compound; symmetry; case; experiment; method; remark; result
hexagonal molybdenum diselenide; #187; at 1.5 GPa; MoSe2 (P63/mmc): electron mass = 0.8 m_e (monolayer); mTASK; doubtful; electron effective mass 0.67 m₀
triclinic C14H14N4S4; #2; -; -; DFT-LDA; doubtful: it includes the strain energy of another functional's geometry; E_f -0.01 eV per atom
monoclinic SbIn3Se6; #11; -; -; GGA-PBEsol; -; cell volume per atom 26.2 Å^3/atom
monoclinic HfZnLaAs3; #11; -1.2% uniaxial strain along [001]; -; HSE; -; theoretical band gap 0.00 eV
PtTi4Al5; P4/m; +1.2% uniaxial strain along [001]; -; HSE; -; theoretical band gap 0.00 eV
orthorhombic IrTiZr; #74; -0.5% biaxial strain in the (001) plane; -; r²SCAN; -; "a 5.352 angstrom; unit-cell edge length b 5.486 angstrom; unit cell dimension c 7.127 angstrom; mass per unit volume 10.52 g/cm³; mean nearest-neighbour distance 2.731 angstrom; minimum distance from Ir to its nearest neighbors 2.617 angstrom"
TaV7; I4/mmm; at 8 GPa; -; HISS; -; cell volume per atom 13.2 Å^3/atom
C4H4N6S2; C2/c; -; volume = 11.82 Å³/atom (293 K, diffraction); vdW-DF2; -; cell volume per atom 12.2 Å^3/atom
trigonal MnTiHfSr3O9; #156; -; -; MACE-MPA-0 (machine-learned potential); -; lowest optical phonon frequency at Γ (imaginary shown as negative) 57.45 cm^-1
monoclinic Ga2Li2O3Te; #5; -; -; GGA-PBEsol; -; cell volume per atom 17.1 Å^3/atom
Ni2AuIn; P4/mmm; -0.75% biaxial strain in the (100) plane; -; GGA-PBEsol; -; cell volume per atom 14.0 Å^3/atom
orthorhombic HgMg3Se2Te2; #38; -; -; HSE; -; "theoretical smallest valence-to-conduction band gap at the same k-point 1.679 eV; median optical transition energy 5.971 eV"